{"compound": "Ge₅C₃", "space_group": "Pm, monoclinic", "method": "GFN1-xTB (tight binding)", "DOS near EF (about ±0.2 eV) [states/eV per atom]": 0.024}
{"compound": "MgMnCo2Ag2", "space_group": "P21/m", "system": "-2.25% uniaxial strain along [001]", "method": "SevenNet-l3i5 (machine-learned potential)", "mean atomic volume [Å³ per atom]": 14.5}
{"compound": "Nb₃V₂N₅", "space_group": "Amm2, orthorhombic", "system": "(100) biaxial strain, ε = -1%", "method": "DFT (PBEsol)", "mean atomic volume [Å³ per atom]": 9.6}
{"compound": "PbSnTe₂", "space_group": "R3̄m, rhombohedral", "method": "DFT (PBE)", "calculated E_gap [eV]": 0.44}
{"compound": "CaHBr", "space_group": "P6₃/mmc, hexagonal", "method": "WC", "mean atomic volume [Å³ per atom]": 18.4, "measured": "CaHBr (P4/nmm): volume = 19.62 Å³/atom (diffraction)"}
{"compound": "PbGe2SiO8", "space_group": "Cmm2", "method": "DFT (PBEsol)", "remark": "without LO-TO splitting", "top zone-centre optical mode [cm⁻¹]": 805}
{"compound": "ordered HgSe₀.₂₅Te₀.₇₅", "space_group": "R3m, rhombohedral", "system": "ε_[0001] = +1%, uniaxial", "method": "HSE06 hybrid DFT", "calculated E_gap [eV]": 0.00}
{"compound": "Cs₂CuNbSe₄", "space_group": "Fddd, orthorhombic", "system": "ε_[001] = +4.5%, uniaxial", "method": "PET-OMat-S (machine-learned potential)", "energy relative to the unstrained structure [meV/atom]": 3.199, "σ (uniaxial, tension positive) [GPa]": 0.619}
{"compound": "LaScSi₂O₇", "space_group": "C2, monoclinic", "system": "(010) biaxial strain, ε = +2.4%", "method": "PET-MAD-S 1.6+D3(BJ) (machine-learned potential)", "energy relative to the unstrained structure [meV/atom]": 10.77, "mean in-plane normal stress in the tension-positive convention [GPa]": 5.722}
{"compound": "ordered ReTe₁.₇₅S₀.₂₅", "space_group": "Cm, monoclinic", "method": "rev-vdW-DF2", "remark": "doubtful", "ΔEf [eV/atom]": 0.03}
{"compound": "FePtPd₂", "space_group": "Fm3̄m, cubic", "system": "external pressure of 8 GPa", "method": "WC", "net magnetic moment μ [μ_B/atom]": 0.94}
{"compound": "CaMgMnO4", "space_group": "Fmm2", "method": "DFT (PBEsol)", "highest spin moment of any atom [μB]": 2.490}
{"compound": "Na4LiBr5", "space_group": "I4/mmm", "system": "-1% uniaxial strain along [001]", "method": "RPBE+D3", "calculated E_gap [eV]": 4.35}
{"compound": "Ba₂TiSnO₆", "space_group": "Pmm2, orthorhombic", "system": "(100) biaxial strain, ε = +2.4%", "method": "MACE-MPA-0 (machine-learned potential)", "energy relative to the unstrained structure [meV/atom]": 10.50, "mean in-plane normal stress in the tension-positive convention [GPa]": 4.701}
{"compound": "TaTiW₂", "space_group": "Pmmm, orthorhombic", "method": "WC", "ΔEf [eV/atom]": -0.02}
{"compound": "CsNi₄F₁₃", "space_group": "I4̄, tetragonal", "method": "PBE+U", "highest spin moment of any atom [μB]": 2.220}
{"compound": "ordered NiSi₀.₂₅Ge₀.₇₅", "space_group": "Pm, monoclinic", "system": "(001) biaxial strain, ε = -1%", "method": "DFT (PBE)", "mean atomic volume [Å³ per atom]": 13.2}
{"compound": "PaCl₄", "space_group": "I4₁/amd, tetragonal", "system": "in the unit cell of PaBr₄", "method": "DFT-LDA", "highest spin moment of any atom [μB]": 1.006}
{"compound": "ordered In₀.₅Ga₀.₅P₀.₅As₀.₅", "space_group": "P4̄m2, tetragonal", "system": "(001) biaxial strain, ε = +0.75%", "method": "DFT (PBEsol)", "lattice strain perpendicular to the (001) planes [%]": -0.754}
{"compound": "ordered Cs₀.₅Na₀.₅Cl", "space_group": "Cmcm, orthorhombic", "method": "DFT (PBEsol)", "electron band mass [m_e]": 0.40}
{"compound": "rutile SnO2", "space_group": "P42/mnm", "system": "-1% biaxial strain in the (001) plane", "method": "DFT (PBE)", "a [Å]": 4.784, "lattice parameter c [Å]": 3.266, "density [g/cc]": 6.698, "mean nearest-neighbour (NN) spacing [Å]": 2.074, "shortest O–neighbor distance in the first coordination shell [Å]": 2.074, "distance from O to its farthest first-shell neighbor [Å]": 2.093, "measured": "unstrained SnO2 (rutile, P42/mnm): a = 4.738, c = 3.188 Å (299 K, X-ray diffraction); unstrained SnO2 (tetragonal, P42/mnm): density = 6.9 g/cm³"}
{"compound": "Ba₂SrTi₃O₉", "space_group": "Amm2, orthorhombic", "system": "(001) biaxial strain, ε = +2.4%", "method": "MACE-MPA-0+D3(BJ) (machine-learned potential)", "energy relative to the unstrained structure [meV/atom]": 14.76, "mean in-plane normal stress in the tension-positive convention [GPa]": 7.348}
{"compound": "hexagonal Na₃Bi", "space_group": "P6₃/mmc, hexagonal", "method": "DFT (PBE)", "mean atomic volume [Å³ per atom]": 31.5}
{"compound": "ordered Sc₀.₅Al₀.₅N", "space_group": "P4/mmm, tetragonal", "system": "ε_[100] = +2%, uniaxial", "method": "PET-OMat-S (machine-learned potential)", "lowest zone-center optical phonon frequency (negative if imaginary) [cm⁻¹]": 83.83}
{"compound": "MnCo", "space_group": "P6̄m2, hexagonal", "method": "DFT-LDA", "DOS near EF (about ±0.2 eV) [states/eV per atom]": 1.242, "average Fermi velocity [10⁵ m/s]": 3.317}
{"compound": "VMoS₅", "space_group": "I4mm, tetragonal", "system": "external pressure of 8 GPa", "method": "DFT (PBE)", "a [Å]": 6.259, "lattice parameter c [Å]": 9.184, "density [g/cc]": 2.835, "mean nearest-neighbour (NN) spacing [Å]": 2.133, "shortest S–neighbor distance in the first coordination shell [Å]": 2.038, "distance from S to its farthest first-shell neighbor [Å]": 2.260}
{"compound": "anti-ThCr2Si2-type Er₂BiO₂", "system": "external pressure of 12 GPa", "method": "DFT (PBEsol)", "DOS spin polarization near EF [%]": -95.28, "highest spin moment of any atom [μB]": 2.717}
{"compound": "Mo₂ReS₃Se₃", "system": "nanosheet, +1.5% in-plane biaxial strain", "method": "LDA+SOC", "remark": "doubtful: the average over energy may be far from the value at the Fermi level itself, and can even change the other way", "DOS near EF (about ±0.2 eV) [states/eV per atom]": 0.450}
{"compound": "beta-GeTe", "method": "DFT-LDA", "remark": "doubtful: it includes the strain energy of another functional's geometry", "energy per atom referenced to the R3m structure [meV/atom]": 4.87}
{"compound": "Fe₅CoB₆", "space_group": "Amm2, orthorhombic", "system": "(100) biaxial strain, ε = +2.4%", "method": "DFT (PBE)", "remark": "doubtful", "energy relative to the unstrained structure [meV/atom]": 9.250}
{"compound": "ordered In₀.₇₅Al₀.₁₂₅Ga₀.₁₂₅Se", "space_group": "Amm2, orthorhombic", "system": "in the unit cell of In₆AlGaTe₈", "method": "r2SCAN meta-GGA", "remark": "doubtful", "electron band mass [m_e]": 0.46}
{"compound": "Hg₄SnSe₄Te", "space_group": "R3m, rhombohedral", "system": "in the unit cell of Cd₄SnSe₄Te", "method": "DFT (PBE)", "mean nearest-neighbour (NN) spacing [Å]": 2.871, "mean Hg-site bond distance (CN = 6) [Å]": 2.935}